Calculated properties

Calculations on TiRhCoGe [R3m] (-1.6% biaxial strain in the (0001) plane) with PBEsol yield a net spin moment of 0.00 μB/atom.
Experimentally, unstrained NiO (Fm-3m) has a volume of 9.12 Å³/atom (diffraction). Calculations on NiO [R-3m] (uniaxial strain ε = +1.5% along [1-100]) with PBEsol yield a volume of 8.8 A^3/atom.
Calculations on C5H11NO2 [P2_1/c] (pressure: 2 GPa) with LDA (remark: doubtful) yield a directionally averaged hole effective mass (harmonic mean) of 3.468 m_e.
With r2SCAN+SOC, we obtain for Y2Sn3 [Cmcm] an average DOS within approximately ±0.2 eV of the Fermi level of 0.495 states/eV per atom.
Calculations on YbFeO3 orthoferrite with PBEsol yield a degree of spin polarisation around EF of -66.17 % and a maximum local spin moment of 2.358 μB.
Calculations on K2BaPb2Te4 [C2/m] with PBEsol yield a calculated lowest direct band-gap energy E_dir of 0.676 eV.
Measurements on unstrained CoPt3 (Pm-3m) find a volume of 14.06 Å³/atom (diffraction). Calculations on L12-ordered CoPt3 (uniaxial strain ε = -0.75% along [110]) with PBEsol yield a volume of 14.0 A^3/atom.
With r2SCAN, we obtain for CaYCo2Si [Imm2] an average DOS within approximately ±0.2 eV of the Fermi level of 0.521 states/eV per atom, a polycrystalline shear modulus in the Voigt-Reuss-Hill approximation of 35.43 GPa, a modulus of elasticity (Hill average) of 92.59 GPa, a polycrystalline Poisson's ratio ν (Hill average) of 0.307, a polycrystalline P-wave velocity of 5.004 km s⁻¹ and a polycrystalline transverse sound velocity of 2.642 km s⁻¹.
Calculations on C16H8N2 [P-1] with HSE06+D3(BJ) (remark: doubtful: the cell isn't fully relaxed) yield a formation energy per atom of 0.10 eV/atom.
With r2SCAN, we obtain for Al6Si5 [R-3c] a directionally averaged hole effective mass (harmonic mean) of 0.363 m_e, a polycrystalline shear modulus in the Voigt-Reuss-Hill approximation of 50.60 GPa, a modulus of elasticity (Hill average) of 125.9 GPa, an elastic stiffness constant C11 of 148.0 GPa and an elastic stiffness constant C12 of 45.66 GPa.
Calculations on Au6InSn2 [C2/m] with PBEsol yield a calculated band-gap energy of 0.00 eV.
Calculations on Ba2FeTaO6 [P4/mmm] (under biaxial strain of -1.6% in the (001) plane) with BLYP (remark: not the ground state) yield a volume of 14.2 A^3/atom.
With LDA, we obtain for an isolated sheet of NbMoS4 (+4% in-plane biaxial strain) a calculated band-gap energy of 0.00 eV.
Calculations on BaPdGa6 [P4/mmm] (+2% (001) biaxial strain, out-of-plane dimension fixed) with PET-OMAD-S (machine-learned potential) yield an E_strain of 6.801 meV/atom and an average in-plane stress (tensile positive) of 2.631 GPa.
With RS-DDH+SOC, we obtain for C6H12Te2 [P-1] (at the lattice parameters of C6H12Se2) a calculated band-gap energy of 2.38 eV.
Calculations on BeMn4Se3Te2 [Imm2] with r2SCAN (remark: not the ground state) yield a maximum local spin moment of 4.492 μB.
Calculations on MgBi2O6 [C2/m] with PBEsol yield a softest optical mode frequency at q = 0 (negative if unstable) of -115.3 cm-1, a power reflection coefficient at 589 nm of 23.25 %, an extinction coefficient k at 589 nm of 0.714, a refractive index n (λ = 193 nm) of 2.300 and a lowest photon energy hν with α ≥ 10 μm⁻¹ of 1.730 eV.
Calculations on ordered Mg0.5Cd0.5SnO2 [Pmm2] with rev-vdW-DF2 yield a volume of 17.2 A^3/atom.
Calculations on Au2CdPbS4 [Pmn21] with PET-OMat-S (machine-learned potential) yield a volume of 26.9 A^3/atom.
With PBEsol, we obtain for Hf4Ni [Ibam] an average DOS within approximately ±0.2 eV of the Fermi level of 0.892 states/eV per atom.
With PBEsol, we obtain for SrCu2SiTe4 [I222] (remark: doubtful: it relaxed to a cell whose proportions differ from the given one's by over 8%) a volume of 27.6 A^3/atom.
With SevenNet-0 (machine-learned potential), we obtain for Rb2LaLuTe4 [P2/m] (remark: without LO-TO splitting) a highest optical phonon frequency at Γ of 120 cm-1.
With r2SCAN, we obtain for Mo3Pt4Co [Cmm2] (at the lattice parameters of Mo3Ru4Co) a Debye temperature ΘD from the average sound velocity of 372.5 K.
Calculations on In2AlSe4 [I-4] (under biaxial strain of +1.5% in the (001) plane) with PBEsol yield a volume of 28.3 A^3/atom.
Calculations on Ca2MnO3 [Immm] with OFR2 yield a calculated band-gap energy of 1.97 eV.
Calculations on Ir7In [Fm-3m] (at the lattice parameters of Pt7In) with PBEsol (remark: doubtful) yield an average DOS within approximately ±0.2 eV of the Fermi level of 0.864 states/eV per atom.
With r2SCAN, we obtain for Y2CuGe6 [Amm2] (uniaxial strain ε = +2% along [010]) a volume of 19.6 A^3/atom.
Calculations on Zr3VS3Se5 [P3m1] with HSE06+D3(BJ) yield a calculated band-gap energy of 0.00 eV.
With LDA, we obtain for TaRu [P4/mmm] (+0.5% biaxial strain in the (100) plane) an average DOS within approximately ±0.2 eV of the Fermi level of 1.002 states/eV per atom, an average vF of 5.035 10⁵ m/s, an E_strain of 0.843 meV/atom and an average in-plane stress (tensile positive) of 1.932 GPa.
Calculations on HfRh5 [Cmmm] (at 8 GPa) with LDA yield an average DOS within approximately ±0.2 eV of the Fermi level of 1.110 states/eV per atom.
With PET-OMAD-S+D3(BJ) (machine-learned potential), we obtain for HfW2Se8 [P-3m1] (remark: doubtful: it relaxed to a cell whose proportions differ from the given one's by over 8%) a volume of 26.0 A^3/atom.
When unstrained O2 (α, C2/m) is measured, the density is 1538 kg/m³. Calculations on alpha-O [C2/m] (uniaxial strain ε = +1% along [010]) with HSE06+D3 yield a cell parameter a of 6.007 angstrom, a lattice constant b of 3.467 angstrom, a unit cell dimension c of 4.329 angstrom, a mass per unit volume of 1.401 g cm⁻³, a ⟨dNN⟩ of 1.209 angstrom and a minimum distance from O to its nearest neighbors of 1.209 angstrom.